1. triclinic V<sub>2</sub>O<sub>3</sub> [P1, #1]: r²SCAN+U bulk modulus 218 GPa [experiment: V2O3 (R-3c): bulk modulus = 175 GPa (powder, X-ray diffraction under hydrostatic compression)]
2. orthorhombic AsS [Pbcn, #60]: r²SCAN+rVV10 mean electron mass 0.36 electron masses
3. tetragonal CaRh<sub>2</sub>PdB [P4/mmm, #123]: r²SCAN states at the Fermi level 0.67 per eV per atom
4. orthorhombic BaAuBi<sub>2</sub> [Cmcm, #63]: r²SCAN+rVV10 resistivity times mean free path along worst axis 92.3 ×10⁻¹⁶ Ω m²
5. monoclinic Sr<sub>5</sub>N<sub>2</sub>S<sub>2</sub> [C2/m, #12]: r²SCAN+rVV10 energy above hull 65 meV/atom, cohesive energy 4.28 eV/atom, density 3.94 g/cm³
6. YAu2Al3 [P6/mmm]: r²SCAN resistivity times mean free path along worst axis 19.5 ×10⁻¹⁶ Ω m²
7. YCrF6 [Fm-3m]: r²SCAN+U net moment 0.00 μB per atom
8. C26H18N4 [P-1]: r²SCAN+rVV10 electron density of states mass 4.6 m_e, effective density of conduction states at 300 K 2.5e+20 per cm³, distance to the next conduction band 1.92 eV, hole mass 13 m_e, hole density of states mass 9.4 m_e, effective density of valence states at 300 K 7.2e+20 per cm³
9. tetragonal Ca<sub>2</sub>IrGa<sub>12</sub> [P4/mmm, #123]: r²SCAN volume 19.2 Å³ per atom
10. cubic Lu<sub>3</sub>Ni<sub>5</sub>O<sub>12</sub> [Ia-3d, #230]: r²SCAN+U gap slope with pressure 1.6 meV/GPa, computed gap slope with log volume -0.27 eV, computed least direct gap slope with log volume -0.62 eV, log moment slope with log volume 0.51, hydrostatic bulk modulus 174 GPa
11. Rh5AuIn4 [P4/mmm]: r²SCAN elastic constant (C11) 227 GPa, elastic constant (C12) 148 GPa, elastic constant (C13) 149 GPa, elastic constant (C33) 230 GPa, elastic constant (C44) 91.4 GPa, elastic constant (C66) 94.9 GPa
12. tetragonal Ba<sub>2</sub>Y<sub>2</sub>O<sub>5</sub> [P4/mmm, #123]: r²SCAN energy above hull 103 meV/atom, cohesive energy 6.25 eV/atom, density 5.46 g/cm³